PBE predicts that the Nd-Tl compound Nd3Tl [Pm-3m] has a magnetization M of 2.93 μB per atom.
PBEsol predicts that TiMoGeSi3 [C2] has a unit-cell edge length a of 4.709 Å, a unit cell dimension b of 8.289 Å, a unit-cell edge length c of 4.882 Å, a volumetric mass density of 5.974 g/cm3, a nearest-neighbor distance averaged over all atoms of 2.522 Å and a β (conventional cell) of 118.7 deg.
PBEsol gives WMoO6 [P4/mmm] a total DOS at the Fermi energy of 0.059 states/eV per atom.
LAK gives Zr2Ti2NbN5 [Immm] (+1.5% biaxial strain in the (100) plane) a N(E) within ~0.2 eV of E_F of 0.390 states/eV per atom.
PBE gives V2Te3 (vanadium telluride) [R-3] an average volume per atom of 25.1 Å^3/atom.
PBE predicts that Al2Sc3BN6 [C2/m] has a calculated band-gap energy of 0.18 eV.
PBE gives In3B3P5As [P3m1] (-1% uniaxial deformation along [0001]) an average transverse strain of 0.249 %.
PBEsol predicts that NaCl-type yttrium monobismuthide has an average volume per atom of 30.3 Å^3/atom.
RPBE predicts that K2CuBiBr6 (potassium copper bismuth bromide) [Fm-3m] (at p = 2 GPa) has a conduction-band effective mass of 0.29 m_e.
PBEsol gives Al2SbBi [Pm] (ordered, space group Pm, 44% unlike pairs) a ΔE_f of 0.00 eV per atom.
PBEsol predicts that GeSi7 [Pmm2] has a Voigt–Reuss–Hill shear modulus of 60.38 GPa, an E_VRH of 148.3 GPa, a Hill-averaged Poisson ratio of 0.228, a theoretical Vickers hardness (H_v, empirical model) of 9.118 GPa and a v_L (polycrystal) of 7.896 km s⁻¹.
PBE gives the Ir-Co compound IrCo [R-3m] (+1.2% uniaxial deformation along [0001]) a magnetization M of 0.00 μB per atom.
PBE predicts that Ba3HfZr2O9 (barium hafnium zirconium oxide) [P4/mmm] has an average volume per atom of 15.0 Å^3/atom.
r2SCAN predicts that BaCaCr4O8 (barium calcium chromium oxide) [Cmc21] has a highest spin magnetic moment among all atomic sites of 2.820 Bohr magnetons.
PBEsol gives AlInPSb [Pmm2] (+1.5% uniaxial deformation along [100]) a strain energy of 1.531 meV atom⁻¹ and a uniaxial tensile stress (negative in compression) of 1.209 GPa.
r2SCAN gives the La-Rh-In compound La2Rh2In [P4/mbm] an average volume per atom of 23.4 Å^3/atom.
LDA predicts that Pt3Si7 (platinum silicide) [Im-3m] has a N(E) within ~0.4 eV of E_F of 0.300 states/eV per atom.
r2SCAN predicts that fcc Fe [Fm-3m] (remark: not the ground state; doubtful) has an average volume per atom of 12.2 Å^3/atom. As measured, it has a volume of 11.58 Å³/atom (diffraction).
PBEsol predicts that Sn4SSe3 [P4/mmm] has an average volume per atom of 25.6 Å^3/atom.
LDA predicts that Cr2PI [Pmn21] (-1% uniaxial strain along [001]) has a calculated band-gap energy of 0.00 eV.
r2SCAN predicts that LiCr3O8 [Pnnm] (+1% uniaxial strain along [001]) (remark: not the ground state) has an average volume per atom of 11.6 Å^3/atom.
SevenNet-0+D3(BJ) (machine-learned potential) predicts that Mg2CdSnO4 (magnesium cadmium tin oxide) [Pm] has a Voigt–Reuss–Hill shear modulus of 39.15 GPa, an E_VRH of 103.5 GPa, a Hill-averaged Poisson ratio of 0.322, a v_L (polycrystal) of 5.155 km s⁻¹, a polycrystalline transverse sound velocity of 2.644 km s⁻¹ and a Debye temperature derived from elastic moduli of 377.5 K.
PBEsol predicts that violarite (Ni2FeS4) [Fd-3m] ((111) biaxial strain, ε = -0.75%) has a unit-cell edge length a of 9.224 Å, a volumetric mass density of 5.104 g/cm3, a nearest-neighbor distance averaged over all atoms of 2.130 Å, a shortest center-to-vertex distance in the Fe coordination polyhedron of 2.079 Å, a longest Fe–neighbour distance in the first coordination sphere of 2.080 Å and a strain along the (111) plane normal of 0.841 %. Experimentally, unstrained Ni2FeS4 (violarite, spinel type, Fd-3m) has a = 9.464 Å (298 K, X-ray diffraction) and a density of 4.725 g/cm³ (298 K, X-ray diffraction).
r2SCAN gives MnCr2O4 [I41md] (remark: doubtful) a harmonic mean of the directional hole effective masses of 4.726 m_e.